First-principles data

| Crystal | Space group | Case | experimental value | Method | Remark | Calculated energy gap [eV] |
|---|---|---|---|---|---|---|
| cubic KTaO3 | Pm-3m | at 4 GPa | KTaO3 (perovskite, Pm-3m) at ambient pressure: band gap 3.6 eV | LDA | - | 2.0 |
| LuBi2O4Cl | P4/mmm | -0.5% biaxial strain in the (001) plane | - | HSE06@PBE | - | 2.6 |
| rhombohedral Hg2PF | R3m | at 1.5 GPa | - | optB88-vdW | - | 0.0 |
| monoclinic HfSn3O8 | P2/m | - | - | SCAN | - | 1.8 |
| tetragonal Ni4FePt3 | I4/mmm | - | - | PW91 | - | 0.0 |
| cubic Te | Pm-3m | - | Te (trigonal, P3121): band gap 0.32 eV (quoted from earlier literature) | PBE | - | 0.0 |
| trigonal ordered Cd0.5Zn0.5Se | P-3m1 | - | Cd0.5Zn0.5Se (alloy, F-43m): band gap 2.1 eV (experimental value quoted from Adachi's 2009 compilation) | HSE06 | - | 1.9 |
| trigonal CuAgB2H8 | P3m1 | - | - | GW (G₀W₀@PBE) | - | 3.7 |
| cubic FeCr2Se4 | Fd-3m | - | - | HSE06 | doubtful: the cell's symmetry or starting geometry may have kept it from a lower structure | 0.0 |
| trigonal SnSi5 | P3m1 | - | - | TASK | - | 0.5 |
| orthorhombic GeSi2C2Sn | Imm2 | +1.5% biaxial strain in the (010) plane | - | r2SCAN | - | 0.0 |
| monoclinic TiPtS2Se2 | C2/m | - | - | vdW-DF-C09 | - | 0.0 |
| orthorhombic Pb2BiNbO6 | Amm2 | - | - | HSE06@PBE | doubtful: the k-points may have missed a band edge, or a crossing of bands | 2.8 |
| hexagonal LaGa2 | P6/mmm | +0.5% biaxial strain in the (0001) plane | unstrained LaGa2 (P6/mmm): band gap 0 eV (a metal, no gap) | PBE | - | 0.0 |
| hexagonal ScPSe2Te2 | P-6m2 | - | - | PBE+D3(BJ) | - | 0.0 |
| HfZrO4 | Pmmn | - | - | PBE0 | - | 6.6 |